Computed values

1. CsPbBrCl2 in P4/mmm: HSE06@PBE computed bandgap 2.17 eV [expt.: CsPbBrCl2 (alloy, Pnma): band gap = 2.88 eV]
2. hafnium zirconium sulfide (HfZrS₆), two-dimensional (2D) nanosheet: HSE03 computed bandgap 1.73 eV
3. CaBa₂B₂O₆ in C2/m: PBE+D3(BJ) computed bandgap 4.27 eV
4. SiGe in P3̄m1, (112̄0)-oriented surface, 5.9 Å thick hydrogen-passivated film: HSEsol computed bandgap 2.57 eV [expt.: Si0.5Ge0.5 (alloy, amorphous): optical gap = 1.43 eV (film, hydrogenated a-Si,Ge:H, about 50 at.% Ge, magnetron sputtered, Tauc plot)]
5. SnPbSeTe in R3m, (112̄0)-oriented surface, 4.4 Å thick film: HSE06@PBE computed bandgap 1.62 eV
6. monoclinic InSe, two-dimensional (2D) nanosheet, 3-layer slab: PBE+D3(BJ) computed bandgap 1.33 eV [expt.: InSe (R3m): band gap = 1.67 eV (nanostructure, 3 layers, 300 K, Photoluminescence)]
7. palladium fluoride (PdF₄) in I4₁md, (110)-oriented surface, 9.3 Å thick film: HSE06 computed bandgap 1.50 eV
8. B33 NiZr, (010)-oriented surface, 4.9 Å thick film: PBEsol computed bandgap 0.00 eV [expt.: bulk NiZr (CrB type, Cmcm): band gap = 0 eV (a metal, no gap)]
9. Si: PBE computed bandgap 0.61 eV [expt.: band gap = 1.12 eV (diamond structure)]
10. PtZrS₂Se₂ in Pm, two-dimensional (2D) nanosheet, 1L: rev-vdW-DF2 computed bandgap 0.59 eV
11. GeO₂, thin (001)-oriented layer, approximately 9 Å thick, with Se on the outermost O sites: rev-vdW-DF2 computed bandgap 0.00 eV
12. CsICl₂ in R3̄m, (112̄0)-oriented surface, 9.0 Å thick film: HSE06@PBE computed bandgap 3.15 eV
13. Ag₃Au₅Zn₈ intermetallic in Pm3̄m: PW91 computed bandgap 0.00 eV
14. K4AgAuAs2 in C2/m: PBE computed bandgap 1.11 eV
15. lithium zirconium antimonide (LiZr₂Sb₃) in P4̄m2: PBEsol computed bandgap 0.00 eV
16. GaInSSe in R3m, two-dimensional (2D) nanosheet, 1L: HSE03 computed bandgap 2.06 eV
17. Se₂SiO₆ in P2₁/c: rSCAN computed bandgap 4.75 eV
18. MoPBr in P63mc, sheet, 1 layer: HSE03 (remark: doubtful: the step to a band edge, which was taken from another method's bands, may not hold here) computed bandgap 0.69 eV
19. CdCl2-type CoCl2 in R-3m, sheet, 4 layers: LDA (VWN) computed bandgap 0.00 eV [expt.: CoCl2 (R-3m): band gap = 3.9 eV (film, 1 layer, scanning tunnelling spectroscopy at low temperature)]
20. Na₆SbBi in P6̄m2, (112̄0)-oriented surface, 13.6 Å thick film: HSE06+D3(BJ) computed bandgap 0.45 eV
21. wurtzite BN, (112̄0)-oriented surface, 10.2 Å thick film: HSEsol computed bandgap 5.42 eV [expt.: bulk BN (h-BN, P63/mmc): band gap = 6.1 eV]
22. CoPdNi intermetallic in P3m1, (112̄0)-oriented surface, 6.5 Å thick film: vdW-DF2 computed bandgap 0.00 eV
23. Ge₂SeS, two-dimensional (2D) nanosheet: LDA (VWN) computed bandgap 1.24 eV
24. WS2 in P63/mmc: HSE06@PBE computed bandgap 1.33 eV [expt.: band gap = 1.4 eV (indirect, bulk)]